Computed values

Crystal, Space group, System, expt., Functional, Remark, Result
dolomite-type MgCdC2O6, R-3, +5.4% shear strain between [1-100] and [0001], -, GGA-PBE, -, lowest ω_opt(Γ) (< 0 if imaginary) 119.3 cm^-1; average electronic part of the relative permittivity 3.066; orientationally averaged refractive index in the long-wavelength limit 1.751
Ga4InAs2Sb3, R3m, -, -, PET-MAD-S 1.6 (machine-learned potential), -, Hill shear modulus 29.59 GPa; Young's modulus (Voigt–Reuss–Hill average) 74.58 GPa; elastic stiffness constant C11 92.88 GPa; elastic stiffness constant C12 30.87 GPa; elastic stiffness constant C13 27.42 GPa; elastic stiffness constant C33 110.1 GPa
K3ZnH5, I4/mcm, -0.75% isotropic strain within the (100) plane, "unstrained K3ZnH5 (I4/mcm): a = 7.582, c = 11.167 Å (diffraction)", GGA-PBEsol, -, unit cell dimension c 10.91 Å; ρ 2.121 g cm⁻³; mean distance to the closest neighbouring atom 2.108 Å; minimum distance from Zn to its nearest neighbors 1.641 Å; distance from zinc to the furthest atom in its first coordination sphere 1.641 Å; lattice strain Δd/d0 of the (100) planes 0.562 %
Pb2GeSi5, Cm, -, -, DFT-LDA, -, K0 71 GPa
ordered Ga1.5Al0.5O3, Cm, +3% isotropic strain within the (001) plane, -, GGA-PBE, -, elastic strain energy 18.60 meV atom⁻¹; avg. in-plane stress (+ = tension) 9.468 GPa
K3TaNb2O9, Amm2, -, -, MACE-MPA-0 (machine-learned potential), -, E_f -2.7 eV per atom
lead zirconium oxide, P4mm, -, -, GGA-PBEsol, without LO-TO splitting, highest phonon wavenumber at q = 0 (without LO–TO splitting) 554 cm^-1
Al4TeSe2S, P3m1, -, -, vdW-DF-cx, -, effective mass of electrons 0.46 m_e
AgAuBr2, P3m1, -, -, PBE+D3(BJ), -, computed minimum direct band gap 0.301 eV
InGaAlSb3, P3m1, -, -, PET-OMat-S (machine-learned potential), -, lowest ω_opt(Γ) (< 0 if imaginary) 32.06 cm^-1
high quartz (silicon dioxide), -, under +3.6% shear between [0001] and [11-20], -, non-SCC DFTB (tight binding), -, elastic strain energy 0.628 meV atom⁻¹; σ_shear 0.865 GPa
gamma-TeO2, P212121, +2% biaxial strain in the (100) plane, "unstrained TeO2 (alpha-TeO2 (paratellurite), P41212): smallest direct gap 3.79 eV (powder, diffuse reflectance spectroscopy)", PBE0@PBE, -, computed minimum direct band gap 5.082 eV